Calculated properties

Calculations on HNiSe2 (Pmn2_1, orthorhombic) with r2SCAN+rVV10 yield a density of 5.371 g/cm³, a mean distance to the nearest neighbour of 1.918 Å, a lattice constant a of 3.476 Å, a lattice constant c of 5.077 Å and a mean distance from the Se site to its first shell of neighbours of 2.259 Å.

Calculations on Hg2MnPN4 (Fmm2, orthorhombic) with HISS yield a volume of 12.6 Å³/atom.

With WC, we obtain for Sc4Co2NiZn (R-3m, rhombohedral) a density of states within about 0.2 eV of the Fermi level of 0.710 states/eV per atom.

Calculations on LaNd2SnO (P4/mmm, tetragonal) (-1% biaxial strain in the (001) plane) with DFT-PBEsol yield a volume of 23.2 Å³/atom.

Calculations on Cd3Ag2Zn (Cmmm) with DFT-PBEsol yield a density of states within about 0.4 eV of the Fermi level of 0.248 states/eV per atom.

Calculations on Pb5CdSn2Se8 (Cm, monoclinic) with N12 yield a hole mass (harmonic mean over directions) of 0.262 m_e.

Calculations on In2Zr2Se3S3 (Pm, monoclinic) with DFT-PBEsol yield a volume of 23.1 Å³/atom.

Calculations on La2Al3LuO9 (P3m1, trigonal) with DFT-HSE06 yield a formation energy of -2.82 eV/atom.

With PET-MAD-S 1.6 (machine-learned potential), we obtain for HfZr5C3N3 (Cm, monoclinic) (remark: without LO-TO splitting) a highest zone-center phonon frequency of 682 cm-1.

Calculations on Sn5S4Se6 (C2/m, monoclinic) with rev-vdW-DF2 yield a formation energy of -0.40 eV/atom.

Experimentally, LuPO4 (I41/amd) has a band gap of 8.27 eV (approximate value). Calculations on LuPO4 (P4/nbm, tetragonal) with DFT-PBEsol yield a calculated band gap of 4.46 eV.

Calculations on HfTi2Te6 (P-31m, trigonal) (+2.4% biaxial strain in the (0001) plane) with HSE06+D3(BJ) yield a calculated band gap of 0.00 eV.

Calculations on C4H4S2 (P2_1, monoclinic) with DFT (LDA) (remark: doubtful: it includes the strain energy of another functional's geometry) yield a formation energy of 0.23 eV/atom.

With DFT-HSE06, we obtain for Sn7Ge4Si (P3m1) (remark: doubtful: it includes the strain energy of another functional's geometry) a formation energy of 0.10 eV/atom.

Calculations on Co3Ni5 (P4/mmm, tetragonal) with DFT (LDA) yield a formation energy of -0.01 eV/atom.

Measurements on ZrMo2O8 (C2/c) find a volume of 13.00 Å³/atom (diffraction). Calculations on ZrMo2O8 (P-3m1, trigonal) with rev-vdW-DF2 yield a volume of 16.2 Å³/atom.

Calculations on CoPtNiSi3 (Pmm2, orthorhombic) (-0.5% biaxial strain in the (100) plane) with DFT-r2SCAN yield a volume of 13.5 Å³/atom.

With DFT-PBEsol, we obtain for CaTiAs2O8 (C2/m, monoclinic) a formation energy of -2.06 eV/atom.

Calculations on SrPd3Au2 (P6/mmm) with DFT-r2SCAN yield a reflectance at 589 nm of 57.15 %, a refractive index at 589 nm of 2.850, an extinction coefficient at 589 nm of 3.432 and an extinction coefficient at 193 nm of 1.492.

Calculations on Ta2TiSiC4 (P3m1) (+1% biaxial strain in the (10-10) plane) with DFT-HSE06 yield a calculated band gap of 0.00 eV.

With DFT-HSE06, we obtain for ScHfNO2 (I2_12_12_1, orthorhombic) a mean electron effective mass of 0.59 m_e.

Calculations on Sn3CdS4 (Pm-3m, cubic) (-2.4% biaxial strain in the (001) plane) with DFT-r2SCAN yield a density of states within about 0.2 eV of the Fermi level of 0.129 states/eV per atom, an energy relative to the unstrained cell of 14.68 meV/atom and a mean in-plane stress, positive in tension of -4.245 GPa.

Calculations on Y3Si2C2 (I4/mmm, tetragonal) with HISS yield a calculated band gap of 0.00 eV.

Calculations on Pb2Sn2MgS5 (R3m) (at 4 GPa) with DFT-r2SCAN yield a volume of 22.7 Å³/atom.